rVV10 predicts that MgS (R3m) has a theoretical VBM–CBM gap of 3.3 eV.
HSE06 gives cubic NaAg3HfS4 (sodium silver hafnium sulfide) (No. 215) a theoretical VBM–CBM gap of 2.4 eV.
r²SCAN+D3(BJ) gives trigonal In5SbTe9 (No. 157) an atomic volume of 32 Å3/atom.
rev-vdW-DF2 predicts that rhombohedral elemental sulfur (No. 148) ((11-20) biaxial strain, ε = -2.25%) has a theoretical direct band gap of 1.865 eV.
PBEsol predicts that Hf4FeAl2O (P-3m1) has a theoretical VBM–CBM gap of 0.0 eV.
PBEsol+DMFT gives tetragonal LaMnPtGe2 (lanthanum manganese platinum germanide) (No. 119) a maximum long-time d-shell magnetic moment in the paramagnetic phase of 3.261 μB and a max. d-shell μ_inst of 3.468 μB.
r²SCAN gives trigonal CaSn2Se3 (calcium tin selenide) (No. 164) an atomic volume of 27 Å3/atom.
MACE-MPA-0 (machine-learned potential) predicts that tetragonal Ba2ScTaO6 (barium scandium tantalum oxide) (No. 123) has a stiffness matrix element C44 of 87.29 GPa, a Poisson's ratio ν_H in the Hill approximation of 0.244, a longitudinal wave velocity of the polycrystalline aggregate of 6.266 km/s, a transverse sound velocity v_t of the polycrystalline aggregate of 3.647 km/s and a Debye temperature Θ_D from the average sound velocity of 494.1 K.
SCAN predicts that triclinic CaTi2O5 (calcium titanium oxide) (No. 2) (remark: doubtful: it includes the strain energy of another functional's geometry) has a formation enthalpy of -3.4 eV per atom.
HSE06 gives tetragonal Sc-Pd-In compound Sc4Pd5In (No. 123) an average DOS within approximately ±0.2 eV of the Fermi level of 0.492 states/eV per atom.
PBEsol gives Ga2AlSb2As (C2221) (remark: without LO-TO splitting) a highest Γ-point phonon frequency of 343 cm⁻¹.
r²SCAN gives Mg2Sn5S5Se2 (R3m) (-1.6% biaxial strain in the (10-10) plane) a cell parameter a of 4.052 Å, a lattice constant c of 69.06 Å, a density of 4.950 g/cm^3, an average distance from each atom to its closest neighbor of 2.802 Å, a shortest Sn–neighbor distance in the first coordination shell of 2.855 Å and a longest Sn bond length in the first coordination shell of 2.955 Å.
HSE06 predicts that monoclinic Mn-Co-Pd-Ni compound MnCoPd2Ni2 (No. 10) has an average DOS within approximately ±0.2 eV of the Fermi level of 0.217 states/eV per atom, a near-E_F spin polarization of -13.30 % and a largest local spin magnetic moment μ_spin of 4.127 μB.
PBEsol+DMFT predicts that PdTaF6 (Fm-3m) (at 4 GPa) has a maximum long-time d-shell magnetic moment in the paramagnetic phase of 0.963 μB and a max. d-shell μ_inst of 1.006 μB.
r²SCAN gives tetragonal Ta-Pd-Pt compound Ta3PdPt2 (No. 123) a cell parameter a of 2.803 Å, a lattice constant c of 12.30 Å, a density of 17.87 g/cm^3 and an average distance from each atom to its closest neighbor of 2.803 Å.
HSE06 gives FeCo2Pd5 (Cmmm) (remark: doubtful: it includes the strain energy of another functional's geometry) a formation enthalpy of -0.3 eV per atom.
WC predicts that tetragonal Fe-Co-Pt-Ni compound Fe2CoPt2Ni (No. 99) has a net spin moment of 1.5 Bohr magnetons per atom.
PBEsol predicts that Pb2NiO3F (P4/nmm) has a largest local spin magnetic moment μ_spin of 0.116 μB.
MVS predicts that CdAuF5 (P-1) (on the lattice of CaAuF5) has an average electron effective mass of 2.56 m_0.
rVV10 gives triclinic C6H6In2F2O4 (No. 2) (P = 1 GPa) an atomic volume of 10 Å3/atom.
LDA predicts that trigonal Hf2CN4 (No. 164) ((0001) biaxial strain, ε = +2%) has a theoretical direct band gap of 2.452 eV.
GW (G0W0@LDA) predicts that K3SeF (Pm-3m) has a theoretical VBM–CBM gap of 3.8 eV.
optB86b-vdW gives PtPd3P (C2/m) a formation enthalpy of -0.4 eV per atom.
MACE-MPA-0 (machine-learned potential) predicts that cubic Ti-Mn-Co compound TiMnCo4 (No. 216) ((001) biaxial strain, ε = +1.5%) has an atomic volume of 12 Å3/atom.
PBEsol predicts that trigonal InAl5PSb5 (No. 156) has a bulk modulus K of 54 GPa.
rev-vdW-DF2 predicts that monoclinic HfPt2Se6 (hafnium platinum selenide) (No. 12) has an average electron effective mass of 0.50 m_0.
r²SCAN+D3(BJ) gives trigonal Hf3SSe5 (No. 157) a stiffness matrix element C13 of 7.97 GPa, a stiffness matrix element C33 of 35.88 GPa, a stiffness matrix element C44 of 10.46 GPa and a Poisson's ratio ν_H in the Hill approximation of 0.214.
PBEsol predicts that orthorhombic ScTaO4 (scandium orthotantalate) (No. 65) (-2% uniaxial strain parallel to [010]) has a static dielectric constant κ of 68.
BEEF-vdW predicts that monoclinic InScGe2O7 (No. 12) has a lowest photon energy hν with α ≥ 10 μm⁻¹ of 4.048 eV, a reflectance R at λ = 589 nm of 11.68 %, a real part of the complex refractive index at 589 nm of 2.038, a k (589 nm) of 0.000, a real part of the complex refractive index at 193 nm of 2.038 and a k (193 nm) of 0.847.
LDA gives monoclinic Pb2ScNbO6 (PSN) (No. 12) a theoretical direct band gap of 2.285 eV. Experimentally, Pb2ScNbO6 (alloy, Pm-3m) has a band gap of 3.2 eV (optical absorption edge).
GAM predicts that monoclinic In4GaSb2As3 (No. 8) ((100) biaxial strain, ε = -0.5%) has a theoretical VBM–CBM gap of 0.0 eV.
r²SCAN predicts that rhombohedral Ag3NbS3Se (No. 160) has a bulk modulus K of 24 GPa.